## Ba2CaAlSi2 (No. 72)
r²SCAN results
volume: 29.9 Å³/atom

## MnZn6Ga (No. 38)
r²SCAN results
volume: 14.5 Å³/atom

## Sr2La2In3 (No. 166)
r²SCAN results
volume: 35.9 Å³/atom

## Ba3Cu4P4 (No. 164)
r²SCAN results
volume: 21.9 Å³/atom

## SrFeCmO4 (No. 107)
r2SCAN+U results
volume: 13.2 Å³/atom

## BaHf4(PO4)6 (No. 148)
r²SCAN results
volume: 14.7 Å³/atom

## AgSn2SbSe4 (No. 10)
r2SCAN+rVV10 results
volume: 24.9 Å³/atom

## C36H20Fe4O12P2S2 (No. 2)
r2SCAN+rVV10 results
volume: 12.3 Å³/atom

## PdAuTeO6 (No. 15)
r²SCAN results
volume: 12.5 Å³/atom

## FeCo2AuN (P4/mmm)
r²SCAN results
volume: 11.4 Å³/atom

## Mg3Sb (No. 139)
r²SCAN results
volume: 22.7 Å³/atom

## ZrZn8 (No. 139)
r²SCAN results
volume: 15.1 Å³/atom

## Y5MgRu4 (P4/mmm)
r²SCAN results
volume: 21.4 Å³/atom

## Zr3SbSe8 (No. 166)
r2SCAN+rVV10 results
volume: 26.7 Å³/atom

## KNa2NpI6 (No. 146)
r2SCAN+rVV10 results
volume: 41.4 Å³/atom

## C4H6N11NaO2 (No. 15)
r2SCAN+rVV10 results
volume: 10.2 Å³/atom
experiment: volume = 10.73 Å³/atom (296 K, diffraction)

## TaNiGe (No. 129)
r²SCAN results
volume: 14.1 Å³/atom

## TaNi12Ga3 (No. 123)
r²SCAN results
volume: 11.3 Å³/atom

## YBiO2Br2 (P4mm)
r2SCAN+rVV10 results
volume: 20.4 Å³/atom

## Hf2Rh2BiSb (No. 6)
r²SCAN results
volume: 21.1 Å³/atom

## La3Au2Zn (No. 65)
r²SCAN results
volume: 26.8 Å³/atom

## Sr2AgIn8 (No. 123)
r²SCAN results
volume: 27.0 Å³/atom

## Sr4NiAu (C2/c)
r²SCAN results
volume: 35.2 Å³/atom

## Mg2Ag3Ga (No. 65)
r²SCAN results
volume: 17.4 Å³/atom

## Ba4LaMn3O12 (R-3m)
r2SCAN+U results
volume: 14.6 Å³/atom

## DyNiAl (No. 189)
r²SCAN results
volume: 17.8 Å³/atom

## MnRuIr2 (No. 123)
r²SCAN results
volume: 13.8 Å³/atom

## LiVO2(IO3)2 (No. 14)
r²SCAN results
volume: 13.0 Å³/atom
experiment: volume = 13.16 Å³/atom (290 K, diffraction)

## Ba3PdI2 (No. 71)
r2SCAN+rVV10 results
volume: 40.9 Å³/atom

## RbTlVI6 (P312)
r2SCAN+U+rVV10 results
volume: 43.1 Å³/atom

## Cs2MgSn (No. 63)
r²SCAN results
volume: 48.1 Å³/atom

## Li2YSbO (P4/mmm)
r²SCAN results
volume: 17.1 Å³/atom